[DFT (PBE)] Pt2Hg2O7 (Fd-3m, no. 227) (remark: doubtful): mean density of states in a window of roughly ±0.4 eV centred on EF = 0.501 states/eV per atom
[DFT (PBEsol)] Be3C2Ge (P63/mmc, no. 194): mean density of states in a window of roughly ±0.4 eV centred on EF = 0.185 states/eV per atom
[TPSS] W2NbCN2 (Pm, no. 6): mean density of states in a window of roughly ±0.4 eV centred on EF = 0.373 states/eV per atom
[DFT (PBEsol)] Fe9CoPtPd (Pm, no. 6), -0.8% axial strain in the [001] direction: mean density of states in a window of roughly ±0.4 eV centred on EF = 0.847 states/eV per atom, spin polarization near the Fermi level = -43.82 %, largest local spin magnetic moment μ_spin = 2.735 μB, energy relative to the unstrained structure = 0.407 meV per atom, uniaxial stress (tension positive) = -1.158 GPa
[PBE+D3(BJ)] VNBr (P-3m1, no. 164): mean density of states in a window of roughly ±0.4 eV centred on EF = 0.695 states/eV per atom, spin polarization near the Fermi level = 26.23 %, largest local spin magnetic moment μ_spin = 0.799 μB
[DFT-LDA] W2MoS9 (Cmmm, no. 65): mean density of states in a window of roughly ±0.4 eV centred on EF = 0.627 states/eV per atom
[DFT (PBEsol)] VWGe4 (Pmc21, no. 26): mean density of states in a window of roughly ±0.4 eV centred on EF = 0.406 states/eV per atom
[DFT-LDA] TaVSi4 (P2, no. 3), +1% biaxial strain parallel to (100): mean density of states in a window of roughly ±0.4 eV centred on EF = 0.391 states/eV per atom, energy relative to the unstrained structure = 4.021 meV per atom, average in-plane stress (tensile positive) = 4.719 GPa
[DFT (PBEsol)] CrPdOSe (Pm, no. 6), +3% axial strain in the [100] direction: mean density of states in a window of roughly ±0.4 eV centred on EF = 0.618 states/eV per atom, largest local spin magnetic moment μ_spin = 1.910 μB
[DFT (PBEsol)] AgCu3As4S4 (Pm, no. 6), -1% biaxial strain parallel to (001): mean density of states in a window of roughly ±0.4 eV centred on EF = 0.103 states/eV per atom, energy relative to the unstrained structure = 1.604 meV per atom, average in-plane stress (tensile positive) = -1.238 GPa
[DFT (PBEsol)] ZrFe6Ge6 (P6/mmm, no. 191), ferromagnetic configuration: mean density of states in a window of roughly ±0.4 eV centred on EF = 0.911 states/eV per atom, spin polarization near the Fermi level = -23.03 %, largest local spin magnetic moment μ_spin = 1.816 μB [experiment: ZrFe6Ge6 (P6/mmm): ordered moment = 1.96 μB (for Fe, 2 K, powder neutron diffraction)]
[r2SCAN meta-GGA] RuCo2NiSi8 (Cm, no. 8): mean density of states in a window of roughly ±0.4 eV centred on EF = 0.339 states/eV per atom